DFT results

Crystal, Space group, System, lab value, Theory, Volume [Å³/atom]
Hf3O4Si, Imm2, -, -, PBE, 13
Co2PdPt, P4mm, -, -, PBE, 13
GaInN2, P3m1, -1% uniaxial deformation along [11-20], -, MACE-MPA-0 (machine-learned potential), 14
GeSi, Cm, -, -, r²SCAN, 21
ZnNi3O4, R-3m, +1% biaxial strain in the (0001) plane, -, PET-OMat-S (machine-learned potential), 10
Sc2In, P63/mmc, -, -, PBE+rVV10L, 23
Hf2N3V, P-3m1, (11-20)-plane biaxial strain: -1.2%, -, MACE-MPA-0 (machine-learned potential), 11
TiWN2, R-3m, at 4 GPa, -, PBEsol, 10
In2AlSb3, P3m1, -2% uniaxial strain along [11-20], -, LAK, 35
HfRuSi, F-43m, -, -, MACE-MPA-0 (machine-learned potential), 18
Al3CuNi3Pt, P4mm, -, -, PET-OMat-S (machine-learned potential), 12
Al4GaP5, Cm, (001)-plane biaxial strain: +1%, -, PET-OMAD-S+D3(BJ) (machine-learned potential), 20
cubic Ag2O, Pn-3m, -0.5% biaxial strain in the (001) plane, unstrained Ag2O (Pn-3m): volume 17.50 Å³/atom (diffraction), PBEsol, 17
half-Heusler CuMgSb, -, (001)-plane biaxial strain: -1.5%, unstrained CuMgSb (F-43m): volume 19.55 Å³/atom (diffraction), PET-MAD-S 1.6 (machine-learned potential), 19
TiTaAl4, Imma, +3% uniaxial strain along [010], -, MACE-MPA-0 (machine-learned potential), 16
elemental silicon-II, -, -, "Si (Fd-3m): volume 20.02 Å³/atom (300 K, diffraction)", MACE-MPA-0 (machine-learned potential), 15
hafnium(IV) sulfide (HfS2), Fm-3m, -, -, LDA, 19
LaS6Ti2Y, Fm-3m, -, -, SevenNet-0 (machine-learned potential), 19
BiGeSbTe4, R3m, (0001)-plane biaxial strain: +2%, -, MACE-MPA-0 (machine-learned potential), 32
Bi2GeSb2Se7, P3m1, (0001)-plane biaxial strain: -0.5%, -, LDA, 25
As2GaSc, P3m1, under 4 GPa pressure, -, vdW-DF-C09, 24
Ba2O6SnTi, P4/mmm, (001)-plane biaxial strain: +0.8%, -, r²SCAN, 14
calcite-type nitrate of soda, -, under 4 GPa pressure, "NaNO3 (R-3c) at ambient pressure: volume 12.48 Å³/atom (293 K, diffraction)", r²SCAN, 11
ZrSnSi2O8, Pm, -, -, PBEsol, 10